First-principles data

With SCAN, we obtain for fcc Ag a volume per atom of 16.9 Å³ per atom. Experiment gives it a volume of 16.87 Å³/atom (diffraction).
With PBE, we obtain for wurtzite InN (P63mc) (-1.5% uniaxial strain along [0001]) a volume per atom of 16.0 Å³ per atom. When unstrained InN (P63mc) is measured, the volume is 15.39 Å³/atom (diffraction).
With PET-OMat-S (machine-learned potential), we obtain for orthorhombic Na2FeO3 (Cmc21, no. 36) a volume per atom of 14.7 Å³ per atom.
With PET-OMat-S (machine-learned potential), we obtain for orthorhombic VNiGe2Si2 (F222, no. 22) a volume per atom of 13.8 Å³ per atom.
Calculations on wurtzite LiCl (under biaxial strain of -0.8% in the (0001) plane) with PBEsol yield a volume per atom of 20.0 Å³ per atom. When unstrained LiCl (Fm-3m) is measured, the volume is 17.00 Å³/atom (diffraction).
Calculations on monoclinic Ni3Te2 (P21/m, no. 11) (under biaxial strain of -0.5% in the (001) plane) with revPBE yield a volume per atom of 17.8 Å³ per atom. In the lab, unstrained Ni3Te2 (P21/m) shows a volume of 17.41 Å³/atom (diffraction).
Calculations on orthorhombic ZrHf3O8 (C222, no. 21) with PBE yield a volume per atom of 14.3 Å³ per atom.
Calculations on monoclinic YSc6InN8 (C2/m, no. 12) (pressure: 12 GPa) with PET-MAD-S 1.6 (machine-learned potential) yield a volume per atom of 11.3 Å³ per atom.
With MACE-MPA-0 (machine-learned potential), we obtain for cotunnite-type ZrO2 a volume per atom of 10.6 Å³ per atom. In the lab, ZrO2 (P21/c) shows a volume of 11.88 Å³/atom (diffraction).
Calculations on monoclinic Zn8S2Se3Te3 (Pm, no. 6) (under biaxial strain of -3% in the (001) plane) with Stillinger-Weber (force field) yield a volume per atom of 23.5 Å³ per atom.
With r²SCAN, we obtain for tetragonal Li3In (I4/mmm, no. 139) a volume per atom of 18.5 Å³ per atom.
With PET-MAD-S 1.6 (machine-learned potential), we obtain for Rb2CuSbCl6 (Fm-3m) a volume per atom of 27.3 Å³ per atom.
With PBEsol, we obtain for AlSb (F-43m) (-2.4% uniaxial strain along [110]) a volume per atom of 28.8 Å³ per atom. Experiment gives unstrained AlSb (F-43m) a volume of 28.86 Å³/atom (diffraction).
With PBE+D3(BJ), we obtain for rhombohedral TiSSe (R3m, no. 160) a volume per atom of 19.8 Å³ per atom.
With PBE, we obtain for cubic HfPtSi (F-43m, no. 216) (pressure: 16 GPa) a volume per atom of 17.5 Å³ per atom. Experiment gives HfPtSi (Pnma) at ambient pressure a volume of 15.91 Å³/atom (diffraction).
Calculations on cubic Ba2YbSbO6 (Fm-3m, no. 225) with PBE yield a volume per atom of 15.1 Å³ per atom. When Ba2YbSbO6 (Fm-3m) is measured, the volume is 14.65 Å³/atom (diffraction).
With PBEsol, we obtain for tetragonal Sr2CdMoS6 (I4/m, no. 87) a volume per atom of 22.0 Å³ per atom.
Calculations on orthorhombic B7N2P3As2 (Imm2, no. 44) with GFN1-xTB (tight binding) yield a volume per atom of 10.5 Å³ per atom.
With PBEsol, we obtain for TiOsP (P-62m) (-1% biaxial strain in the (10-10) plane) a volume per atom of 13.5 Å³ per atom.
Calculations on trigonal RbAu3PI (P3m1, no. 156) with PBE yield a volume per atom of 35.1 Å³ per atom.
Calculations on monoclinic Ga3AlO6 (Cm, no. 8) (pressure: 3 GPa) with GFN1-xTB (tight binding) yield a volume per atom of 10.8 Å³ per atom.
Calculations on B2 RhMg with PBE yield a volume per atom of 15.2 Å³ per atom. Experimentally, it has a volume of 14.88 Å³/atom (diffraction).
With PET-OMAD-S+D3(BJ) (machine-learned potential), we obtain for orthorhombic AgCuS (Cmcm, no. 63) (remark: doubtful: it relaxed to a cell whose proportions differ from the given one's by over 8%) a volume per atom of 16.1 Å³ per atom. Measurements on it find a volume of 18.00 Å³/atom (diffraction).
Calculations on rhombohedral Ga2AsBr (R3m, no. 160) (under biaxial strain of -1% in the (0001) plane) with LDA yield a volume per atom of 25.7 Å³ per atom.
With revPBE, we obtain for CdAl (Fd-3m) a volume per atom of 21.2 Å³ per atom.
Calculations on rhombohedral HgZnSeTe (R3m, no. 160) with PBEsol yield a volume per atom of 28.4 Å³ per atom.
With PET-OMAD-S+D3(BJ) (machine-learned potential), we obtain for trigonal ZnGeN2 (P3m1, no. 156) (under biaxial strain of +2.4% in the (10-10) plane) a volume per atom of 11.6 Å³ per atom. In the lab, unstrained ZnGeN2 (Pna21) shows a volume of 11.40 Å³/atom (diffraction).
With PBEsol, we obtain for tetragonal InBP2 (P-4m2, no. 115) a volume per atom of 17.5 Å³ per atom.
With PBE+D3(BJ), we obtain for monoclinic In3PAsSb (Cm, no. 8) a volume per atom of 29.3 Å³ per atom.
Calculations on trigonal Zr3WMo2N6 (P3m1, no. 156) (pressure: 15 GPa) with PET-MAD-S 1.6 (machine-learned potential) yield a volume per atom of 10.6 Å³ per atom.
With PET-OMat-S (machine-learned potential), we obtain for rhombohedral Al4C2Ge (R3m, no. 160) (pressure: 2 GPa) a volume per atom of 14.2 Å³ per atom.
Calculations on TiHfNb3Ru5 (Pm) with r²SCAN yield a volume per atom of 15.7 Å³ per atom.